Calculated properties

According to DFT (r2SCAN), WC-type zirconium monosulfide has a magnetic moment per atom of 0.00 μB per atom.
At the hybrid DFT (HSE06) level, Cd2Ge2AsP3 (space group C2) shows a hole Fermi surface complexity factor (HSE06) of 1.1, a HSE06 hole effective mass along the lightest direction of 0.18 m_e, a largest eigenvalue of the HSE06 hole effective mass tensor of 0.51 m_e, a minimum vertical separation between the two highest valence bands near the VBM (HSE06) of 0.17 eV, an assured p-type complexity factor at the HSE06 level of 1.1 and an assured hole DOS mass m_dh calculated with the HSE06 hybrid functional of 0.32 m_e.
At the DFT (r2SCAN) level, HfCoGa5 (space group P4/mmm, #123) shows a formation energy of -0.34 eV/atom.
According to r2SCAN+rVV10, a (111)-oriented NaLi2Bi surface (space group Fm-3m, #225) (remark: may be polar) has a surface energy σ of 0.69 J/m^2.
According to hybrid DFT (HSE06), Al4As3N (space group P-43m, #215) has a theoretical E_g (direct) of 0.68 eV and a theoretical band gap with SOC of 0.66 eV.
At the DFT (r2SCAN) level, monoclinic samarium niobate shows an optical dielectric constant of 4.45, a frequency of the lowest-lying optic mode at the zone centre of 117 cm-1 and a top of the phonon spectrum at Γ with the LO–TO correction applied of 839 cm-1.
At the DFT (r2SCAN) level, DyCu3Mn4O12 (space group Im-3) shows a rigidity modulus of 115 GPa and a Young's modulus of 297 GPa.
At the an estimate of Ce³⁺'s light (r2SCAN+U ΔSCF and a learned potential's force constants, scaled to measurement) level, BaGa2I6 (space group R3, #146) shows an estimated Ce³⁺ 5d–4f photoluminescence (PL) energy of 2.90 eV.
According to hybrid DFT (HSE06), Ag2AlBO4 (space group I-4, #82) has a magnetic moment per atom of 0.00 μB per atom.
At the r2SCAN+rVV10 level, Ga2Se5 (space group C2/m, #12) shows a crystal density of 5.08 g/cm3, an E_compound − E_competing phases of 33 meV atom⁻¹ and an E_coh of 3.25 eV/atom.
At the a hybrid's calculation of manganese's light (HSE06 ΔSCF on r2SCAN+U's structure, scaled to measurement) level, magnesium hydroxyfluoride (space group Pnma, #62) shows a luminescence energy of divalent manganese of 1.816 eV.
At the DD-RSH-CAM, as a correction to r2SCAN+rVV10 level, a (100)-oriented lithium metagermanate surface (space group Cmc2_1, #36) shows an IP (DD-RSH-CAM) of 8.93 eV and an electron affinity χ calculated with DD-RSH-CAM of 0.70 eV.
According to DFT (r2SCAN), NiAl35As36 (space group P-3m1, #164) has a bulk modulus B_0 of 94 GPa.
According to the study of doping limits (r2SCAN+rVV10, against HSE06's band edges), spinel Y2MgSe4 has an E_CBM − E_pin for n-type doping of -0.64 eV and an E_pin(p-type) − E_VBM of 0.48 eV.
According to DFT (r2SCAN), ScOs2 (space group P6_3/mmc, #194) has a rigidity modulus of 66 GPa and a Young's modulus of 183 GPa.
At the DFT (r2SCAN) level, hcp Mg (space group P63/mmc) (no spin) shows a formation energy of 0.00 eV/atom.
At the RPBE level, LiMgIn (space group P6_3/mmc, #194) (remark: −2.03 eV on another face) shows an adsorption energy of atomic chlorine at the GGA-RPBE level of -1.79 eV.
At the DFT (r2SCAN) level, Li2V6O13 (space group C2/m) shows a V/N of 11.0 Å³ per atom. Measurements on Li2V6O13 (C2/m) find a volume of 11.09 Å³/atom (293 K, diffraction).
According to r2SCAN+rVV10, β-mercuric sulfide (space group F-43m, #216) has a bulk modulus B_0 of 62 GPa. Experimentally, HgS (cinnabar) has a bulk modulus of 19.4 GPa (isothermal, powder XRD).
At the DFT (r2SCAN) level, Mn2Al (space group I4/mmm, #139) shows a largest site-resolved magnetic moment of 3.13 Bohr magnetons, a J_s of 0.00 T, an absolute spin polarisation at the Fermi level of 0.00 % and an energy of the lowest non-ferromagnetic order relative to the ferromagnetic state of -41 meV per magnetic atom.
At the r2SCAN+rVV10 level, niobium tetrafluoride (space group I4/mmm, #139) shows a formation energy of -3.27 eV/atom.
According to r2SCAN+rVV10, a (001)-oriented orthorhombic silver(I) selenide surface has a surface energy σ of 0.66 J/m^2.
According to DFT (r2SCAN), a (201)-oriented sigma-phase Ta11Pt4 surface has a surface energy σ of 2.90 J/m^2.
At the vdW-DF3-opt2 level, PbTe2 (space group P-3m1, #164) shows a magnetic moment per atom of 0.00 μB per atom.
At the r2SCAN+rVV10 level, Li2PtF6 (space group P42/mnm) shows a crystal density of 5.61 g/cm3, an E_compound − E_competing phases of -112 meV atom⁻¹ and an E_coh of 4.00 eV/atom. Measurements on Li2PtF6 (Na2SnF6 type, P21/c) find a density of 5.41 g/cm³ (X-ray).
According to DD-r2SCANH with spin-orbit coupling, rubidium lanthanum tungstate (space group C2/m, #12) has a theoretical E_g of 6.28 eV.
According to hybrid DFT (HSE06), alpha-strontium cyanamide has a theoretical E_g of 4.90 eV.
According to DFT (r2SCAN), a (107)-oriented Sc5Cu2 surface (space group I4/mmm, #139) has a surface energy σ of 1.27 J/m^2.
At the DFT (r2SCAN) level, a (010)-oriented Cu2HgSnSe3S surface (space group Cm, #8) (remark: on (010), next to Cu) shows a r2SCAN H2(g) dissociative chemisorption barrier of 0.839 eV and a r2SCAN TS energy for H2 dissociation relative to the gas-phase molecule and clean surface of 0.84 eV.
At the DFT (r2SCAN) level, Ta4Mo3Fe (space group Pmmm) shows a V/N of 16.1 Å³ per atom.
According to DFT (r2SCAN), Rh3AuZn4 (space group Pmmm, #47) has a V/N of 13.8 Å³ per atom.
At the the study of doping limits (r2SCAN, against HSE06's band edges) level, fergusonite thulium niobate shows an E_CBM − E_pin for n-type doping of 0.51 eV and an E_pin(p-type) − E_VBM of 1.32 eV.